DFT results

| formula | symmetry | system | method | remark | E_vac − E_VBM [eV] | measured |
|---|---|---|---|---|---|---|
| Ba₂Pd₆SiAs (101̄0) | No. 166 | 7.7 Å slab | r2SCAN | - | 3.53 | - |
| ZrSe2 | P-6m2 | sheet, 5 layers | HSE06+D3 | - | 5.99 | ZrSe2 (P-3m1): ionisation energy = 6.12 eV (single crystal, (001) face, photoemission) |
| K₄H₃F (1 0 0) | No. 139 | 13.7 Å slab | PBEsol | - | 3.76 | - |
| InGaP2 | R-3m | (11-20) surface, 9.9 Å film | r2SCAN+rVV10 | - | 4.96 | - |
| BaSrCdAs₂ (1 0 0) | No. 36 | 4.5 Å slab | PBEsol | - | 2.60 | - |
| Pb₃Sn₂Se₂Te₃ (1 0 0) | No. 12 | 12.7 Å slab | HSE06 | - | 4.48 | - |
| zinc-blende CdSe | F-43m | (110) surface, 10.8 Å film | PBEsol | - | 5.65 | CdSe (wurtzite, P63mc): ionisation energy = 6.62 eV ((110) face, photothreshold) |
| BTO (0 0 1) | No. 12 | 18.1 Å slab | PBEsol | - | 6.27 | - |
| ZnInNO (1 0 0) | No. 29 | 5.9 Å slab | HSE06 | - | 5.69 | - |
| barium magnesium fluoride (0 1 0) | No. 63 | 14.4 Å slab | r2SCAN | - | 8.73 | - |
| hexagonal YH₃O₃ (0001) | - | 8.7 Å slab | vdW-DF3-opt1 | - | 5.62 | - |
| RhPCl₂ | No. 156 | nanosheet, layer count 2 | HSE06+D3 | doubtful | 7.81 | - |
| nickel dioxide | No. 186 | nanosheet, layer number N = 1 | rVV10 | - | 8.31 | - |
| Y₂Ge₃N₄O₃ | - | film with its surfaces parallel to the (100) planes, around 8 Å in thickness, indices relative to the ordered structure's axes | HSE06 | - | 5.28 | - |
| GaO | Immm | (010) surface, 9.9 Å film | OFR2 | - | 5.21 | - |
| VOF3 | Cmc21 | sheet, 2 layers | HSE06+D3 | - | 11.40 | - |
| YAgS₂ (1 1 0) | No. 12 | 11.5 Å slab | r2SCAN+D3(BJ)-ATM+SOC | - | 5.63 | - |
| RbInPo (0 0 1) | No. 63 | 5.5 Å slab | HSEsol | doubtful: this k-mesh is coarse for a metal | 3.69 | - |
| K₂MgSnTe₄ (1 0 0) | No. 121 | 17.1 Å slab | SOGGA | - | 5.36 | - |
| LaAuAsH | P3m1 | (11-20) surface, 8.7 Å film | r2SCAN | - | 4.40 | - |
| CsCaBr3 | Cmcm | (100) surface, 6.4 Å film | HSE06 | - | 5.64 | - |
| Hf4SnS10 | C2/m | sheet, 2 layers | MS1 | - | 6.75 | - |
| B-tantala (0 0 1) | No. 15 | 13.4 Å slab | LAK | - | 8.81 | - |
| Rb₂TeO₂F₄ (1 1 0) | No. 12 | 10.4 Å slab | r2SCAN | - | 5.96 | - |